Calculated properties

sudburyite (PdSb) in No. 194
functional: r²SCAN
DOS near EF (about ±0.2 eV): 0.418 states/eV per atom
average band velocity magnitude at EF: 8.706 10⁵ m/s
arithmetic mean of the Voigt and Reuss shear moduli: 34.86 GPa
E_VRH: 95.03 GPa
elastic constant C11: 155.8 GPa
elastic constant C12: 109.3 GPa

NaYSe2 in No. 166
functional: GGA-PBE
mean atomic volume: 26.2 Å3/atom

WMoCSi in No. 156
functional: MACE-MPA-0 (machine-learned potential)
ΔEf: -0.06 eV atom⁻¹

MoRuCo2 in P4/mmm
functional: GGA-PBE
lowest Γ-point phonon frequency excluding acoustic modes (imaginary reported as negative): 138.8 cm-1

CaAl2Si2-type BaMg2As2
functional: r²SCAN+D3(BJ)
mean atomic volume: 26.5 Å3/atom

layered α-LiAlO2, at p = 3 GPa
functional: GGA-PBE
mean atomic volume: 8.1 Å3/atom
experimental value: LiAlO2 (P41212) at ambient pressure: volume 10.43 Å³/atom (345 K, diffraction)

Ti2NbCN2 in No. 107
functional: PET-OMAD-S (machine-learned potential)
mean atomic volume: 9.9 Å3/atom

Rb2PdC2 in No. 164, in the K2PdC2 lattice
functional: GGA-PBEsol
remark: without LO-TO splitting
highest optical phonon frequency at Γ: 1850 cm-1
experimental value: unstrained Rb2PdC2 (P-3m1): highest zone-centre phonon 1842 cm⁻¹ (powder, Raman)